Calculated properties

* LaNiO$_{2}$ (space group C2/m): r2SCAN+U magnetic moment 0.00 μB per atom
* TcAu$_{2}$Tl$_{5}$ (space group I4/mcm): DFT-r2SCAN density 13.03 g/cm³, energy above competing phases 317 meV/atom, cohesive energy 2.67 eV/atom, states at Fermi level 0.39 per eV per atom
* Sc$_{2}$Ir$_{5}$Si$_{2}$B (space group P4/mbm): DFT-r2SCAN density 12.95 g/cm³, cohesive energy 6.59 eV/atom, states at Fermi level 0.207 per eV per atom
* Co2TiSi (space group Fm-3m): DFT-r2SCAN largest atomic moment 1.17 μB, magnetisation 0.50 T, size of the spin polarisation at Fermi level 100 %, lead of parallel spins over the best other order 144 meV per magnetic atom; vs observed: saturation moment per atom 0.49 μB (L2_1)
* Na2SiO3 (space group Cmc21): SCAN magnetic moment 0.00 μB per atom
* Au$_{3}$AlO$_{4}$ (space group Cccm): DFT-r2SCAN magnetic moment 0.00 μB per atom
* ScVWO$_{7}$ (space group Cm): r2SCAN+rVV10 density 4.99 g/cm³, energy above competing phases 63 meV/atom, cohesive energy 6.53 eV/atom
* SrAg$_{2}$F$_{4}$ (space group I4/mmm): DFT-r2SCAN magnetic moment 0.00 μB per atom
* KBaZnFeO$_{4}$ (space group P$\bar{1}$): DFT-r2SCAN bulk modulus 62 GPa
* bixbyite gallium oxide: r2SCAN+U volume 9.9 Å³ per atom; vs observed: Ga2O3 (C2/m): volume 10.44 Å³/atom (273 K, diffraction)
* ordered Mg$_{0.25}$Zn$_{0.75}$Se (space group I$\bar{4}$2m): DFT-r2SCAN formation energy -0.99 eV per atom
* AuCAs (space group P2/m): r2SCAN+rVV10 volume 16.3 Å³ per atom
* CuFeO2 (space group I-42d): r2SCAN+U volume 11.9 Å³ per atom; vs observed: CuFeO2 (R-3m): volume 11.41 Å³/atom (diffraction)
* La5Fe2Nb2Si2N7 (space group I4/mmm): DFT-r2SCAN volume 16.5 Å³ per atom
* ScTi$_{2}$VRu$_{8}$Ge$_{3}$As (space group P4/mmm), non-spin-polarized: DFT-r2SCAN calculated band gap 0.00 eV
* MgNiAl$_{4}$ (space group I4/mcm), non-spin-polarized: DFT-r2SCAN calculated band gap 0.00 eV
* Au$_{2}$MnIn (space group Fm$\bar{3}$m): DFT-PBEsol density 13.55 g/cm³, energy above competing phases 89 meV/atom, states at Fermi level 0.42 per eV per atom
* Mg$_{3}$MnV$_{2}$O$_{6}$ (space group P2/m): r2SCAN+U formation energy -2.55 eV per atom
* Ta$_{2}$Zn$_{4}$N (space group P6$_{3}$/mmc): DFT-r2SCAN calculated band gap 0.00 eV
* GdSI (space group Pmmn): r2SCAN+rVV10 density 5.02 g/cm³, energy above competing phases 14 meV/atom, cohesive energy 4.97 eV/atom; vs observed: GdSI (hexagonal, P-6): density 4.98 g/cm³ (X-ray density)
* K$_{8}$SrCaW$_{4}$ReO$_{20}$(AsO$_{4}$) (space group P1): DFT-r2SCAN magnetic moment 0.00 μB per atom
* Fe$_{4}$O$_{5}$ (space group Cmcm), double counting: fixed, bands: pbesol, kelvin: 600: PBEsol+DMFT at 600 K with a fixed double counting, paramagnetic paramagnet's gap by DMFT 0.0 eV, paramagnet's largest lasting local moment along one axis by DMFT 4.05 μB, largest instantaneous local moment along one axis by DMFT 4.11 μB
* orthorhombic SrPbO3 (space group Pnma): an optimally tuned hybrid with spin-orbit coupling calculated band gap 1.71 eV; vs observed: band gap 1.76 eV (optical)
* YPO4 (space group Pnma): DD-r2SCANH with spin-orbit coupling excess of the least direct gap over the band gap by DD-r2SCANH 0.06 eV
* FeRu3Al2 (space group P-3m1): DFT-r2SCAN formation energy -0.50 eV per atom
* CrMoO$_{3}$ (space group R$\bar{3}$): r2SCAN linear response, Monte Carlo Néel temperature by linear response 827 K
* CrB-type ScGa: the RPA on formation and cohesion (on r2SCAN's orbitals) formation energy by the RPA -0.63 eV per atom, cohesive energy by the RPA 3.96 eV per atom
* ZnV$_{3}$O$_{7}$ (space group Pnma): r2SCAN+U magnetic moment 0.27 μB per atom
* tetragonal sodium thioantimonate: DFT-HSE06 calculated least direct gap 3.17 eV, density 2.80 g/cm³, energy above competing phases -10 meV/atom
* NiCuSi$_{2}$ (space group Pmc2$_{1}$), non-spin-polarized: DFT-r2SCAN formation energy -0.14 eV per atom
* iron(II,III) oxide (space group Pmma): r2SCANh calculated band gap 0.00 eV
* RhInSb$_{2}$ (space group P2$_{1}$/c): r2SCAN+rVV10 density 8.42 g/cm³, energy above competing phases 135 meV/atom, cohesive energy 3.80 eV/atom, states at Fermi level 0.36 per eV per atom